crystal & space group & system & functional & remark & result & lab value \\
\hline
AlNbO$_4$ (aluminum orthoniobate) & F$\bar{4}$3m, no. 216 & - & r²SCAN+D3(BJ)-ATM & doubtful & harmonic average of the effective mass of holes over crystal directions 2.346 m₀ & - \\
LaYSn2 & P4/mmm & - & HSE06 & doubtful & mean magnitude of the group velocity on the Fermi surface 3.930 10⁵ m/s & - \\
LiH$_2$I & Pmmn, no. 59 & - & r²SCAN+D3(BJ) & - & average volume per atom 20.3 Å^3/atom & - \\
Ti$_3$TaC$_2$ & R$\bar{3}$m, no. 166 & - & MACE-MPA-0 (machine-learned potential) & - & incompressibility 161 GPa & - \\
W$_2$Co & Fmmm, no. 69 & - & PBEsol & - & average volume per atom 13.8 Å^3/atom & - \\
CdBe$_4$S$_2$Se$_3$ & Imm2, no. 44 & - & PET-MAD-S 1.6 (machine-learned potential) & without LO-TO splitting & top zone-centre optical mode 596 cm-1 & - \\
TaWGe$_2$Si$_2$ & Cmmm, no. 65 & - & WC & - & average volume per atom 14.7 Å^3/atom & - \\
ordered In$_{0.5}$Al$_{0.25}$Ga$_{0.25}$P$_{0.5}$Sb$_{0.5}$ & Cm, no. 8 & (010) biaxial strain, ε = -2.4% & HSE06 & without LO-TO splitting & top zone-centre optical mode 375 cm-1 & - \\
Cd$_5$ZnS$_5$Se & P3m1, no. 156 & - & PET-MAD-S 1.6 (machine-learned potential) & - & average volume per atom 24.9 Å^3/atom & - \\
ZrRuAuZn & Pmmm, no. 47 & lattice fixed to that of ZrRuRhZn & HISS & - & density of electronic states g(E) within roughly 0.2 eV on either side of the Fermi level 0.481 states/eV per atom; mean magnitude of the group velocity on the Fermi surface 4.277 10⁵ m/s & - \\
CaCuSb & P6$_3$/mmc, no. 194 & - & r2SCAN & - & lowest zone-centre optic mode frequency (negative when imaginary) 56.86 cm-1 & - \\
Gd$_3$ScO & Pm$\bar{3}$m, no. 221 & 1.5 GPa & PBEsol & not the ground state & lowest zone-centre optic mode frequency (negative when imaginary) 99.69 cm-1 & - \\
InGaPSb & Cm & - & PBEsol & - & highest Gamma-point phonon wavenumber of the calculated cell 337.7 cm-1 & - \\
IrRh & R$\bar{3}$m, no. 166 & - & PBEsol+DMFT & - & maximum long-time d-shell magnetic moment in the paramagnetic phase 0.106 Bohr magnetons; largest instantaneous d-shell moment m$_{inst}$ 1.292 Bohr magnetons; quasiparticle mass renormalisation 1.100 & - \\
SnP$_3$ (tin triphosphide) & Pmm2, no. 25 & lattice fixed to that of SnAs$_3$ & PBEsol & - & calculated band gap 0.00 eV & - \\
cubic perovskite cesium tribromogermanate & - & - & r2SCAN & - & average volume per atom 34.1 Å^3/atom & - \\
YZr$_2$ & R$\bar{3}$m, no. 166 & - & r2SCAN & - & ρ × λ parallel to the c axis 14.11 10⁻¹⁶ Ω m² & - \\
Tl$_3$H$_2$F & Immm, no. 71 & 1.5 GPa & r2SCAN & doubtful: two programs disagree under PBEsol & unit-cell parameter b 5.353 angstrom; c-axis lattice parameter 11.48 angstrom & - \\
L21 MnCo$_2$Ti & - & - & PET-OMat-S (machine-learned potential) & - & average volume per atom 12.5 Å^3/atom & - \\
Cu$_3$NbSe$_3$Te & R3m, no. 160 & - & PBEsol & - & θ$_D$ from elastic constants 242.0 K & - \\
α-titanium & P6$_3$/mmc, no. 194 & +1% uniaxial strain parallel to [0001] & PBEsol & - & electrical resistivity at 300 K 46.9 μΩ-cm & unstrained Ti (A3, P63/mmc): resistivity = 43.5 μΩ cm (273 K) \\
Mg$_3$Y$_6$Al$_2$In & Immm, no. 71 & - & LDA & - & formation energy from the elements -0.36 eV/atom & - \\
Rb$_2$SeCl$_4$I$_2$ & I4/mmm, no. 139 & - & PBEsol & - & conduction-band effective mass 0.28 m₀ & - \\
LaAuMn$_2$ & R3m, no. 160 & - & revTPSS & not the ground state & magnetic moment per atom 1.89 μB/atom & - \\
W$_2$SiP & P4mm, no. 99 & - & HSE06 & without LO-TO splitting & top zone-centre optical mode 390 cm-1 & - \\
MgCdZn$_4$Se$_2$Te$_4$ & C222, no. 21 & - & PET-OMAD-S (machine-learned potential) & - & incompressibility 48 GPa & - \\
NaLiHgF$_6$ & P312, no. 149 & - & PET-MAD-S 1.6 (machine-learned potential) & without LO-TO splitting & top zone-centre optical mode 460 cm-1 & - \\
K$_2$NaIrH$_6$ & Fm$\bar{3}$m, no. 225 & - & PBEsol & - & ⟨ε$_∞$⟩ 3.536; n$_{avg}$ (long-wavelength limit, mean over directions) 1.880; optical birefringence (extraordinary minus ordinary) 0.000 & - \\
Cs2ScAlTe4 & C2 & +3% biaxial strain in the (001) plane & HSE06 & - & calculated band gap 2.86 eV & - \\
MoGaO4 & Cmmm & - & PET-OMat-S (machine-learned potential) & doubtful: it relaxed to a cell whose proportions differ from the given one's by over 8%; without LO-TO splitting & top zone-centre optical mode 765 cm-1 & - \\
HgCd$_5$Se$_2$Te$_4$ & P3m1, no. 156 & - & r2SCAN & without LO-TO splitting & top zone-centre optical mode 185 cm-1 & - \\
h-gallium monotelluride & - & -2.4% uniaxial strain parallel to [1$\bar{1}$00] & HSE06+D3 & - & average volume per atom 30.6 Å^3/atom & unstrained GaTe (C2/m): volume = 29.94 Å³/atom (diffraction) \\